Calculated properties

## EuIr5P3 (Cmcm)
DFT (PBE) results
formation energy from the elements: -0.58 eV per atom

## FeKRb2F6 (C2/m, No. 12)
HSE06 hybrid DFT results
formation energy from the elements: -2.87 eV per atom

## CsCl-type ZnSc
r2SCAN meta-GGA results
formation energy from the elements: -0.41 eV per atom
experiment: formation enthalpy = -0.4301 eV/atom (298 K, high-temperature direct synthesis calorimetry)

## AlCo2U2 (P4/mbm, No. 127)
r2SCAN meta-GGA results
formation energy from the elements: -0.15 eV per atom

## Ta2BaNa2O7 (I4mm, No. 107)
r2SCAN meta-GGA results
formation energy from the elements: -2.91 eV per atom

## manganese germanium nitride (MnGeN2) (P-4m2, No. 115)
DFT (PBEsol) results
formation energy from the elements: -0.19 eV per atom

## Hg3K2Se4 (Pbcn, No. 60)
r2SCAN+rVV10 results
formation energy from the elements: -0.70 eV per atom

## Cr2LaSi2 (I4/mmm, No. 139)
DFT (PBE) results
formation energy from the elements: -0.42 eV per atom

## B-type Sc2O3 (C2/m)
r2SCAN meta-GGA results
formation energy from the elements: -3.80 eV per atom
experiment: Sc2O3 (cubic, Ia-3): formation enthalpy = -1909 kJ/mol

## CrPbO3 (Pnma, No. 62)
r2SCAN+U results
formation energy from the elements: -1.73 eV per atom

## Co3Fe3Si2 (R3m, No. 160)
r2SCAN meta-GGA results
formation energy from the elements: -0.38 eV per atom

## silver selenide (Ag2Se) (P4_2/m, No. 84)
r2SCAN meta-GGA results
formation energy from the elements: -0.13 eV per atom
experiment: Ag2Se (P212121): formation enthalpy = -38 kJ/mol (298 K)

## CaCu4P2 (R-3m)
r2SCAN meta-GGA results
formation energy from the elements: -0.48 eV per atom

## LiPdAuZn (I4/mmm)
r2SCAN+rVV10 results
formation energy from the elements: -0.49 eV per atom

## cubic cesium europium chloride
r2SCAN+rVV10 results
formation energy from the elements: -2.62 eV per atom

## Bi2Ca (I4_1/amd, No. 141)
r2SCAN meta-GGA results
formation energy from the elements: -0.59 eV per atom

## half-Heusler SnIrMn
r2SCAN meta-GGA results
formation energy from the elements: -0.33 eV per atom

## silicon carbide (SiC) (Pbam, No. 55)
DFT (PBE) results
formation energy from the elements: -0.15 eV per atom
experiment: SiC (cubic, F-43m): formation enthalpy = -65 kJ/mol

## LuNiP (Pnma)
r2SCAN meta-GGA results
formation energy from the elements: -1.21 eV per atom

## Al9Co2La (P6/mmm, No. 191)
r2SCAN meta-GGA results
formation energy from the elements: -0.42 eV per atom

## PdTl2Cl4 (P4/mmm, No. 123)
r2SCAN meta-GGA results
formation energy from the elements: -1.00 eV per atom

## HgCaF4 (Cmmm, No. 65)
HSE06 hybrid DFT results
formation energy from the elements: -2.75 eV per atom

## VGa4O8 (C2/m, No. 12)
r2SCAN+U results
formation energy from the elements: -2.24 eV per atom

## ZnMgK2P2 (P-4m2, No. 115)
HSEsol results
formation energy from the elements: -0.62 eV per atom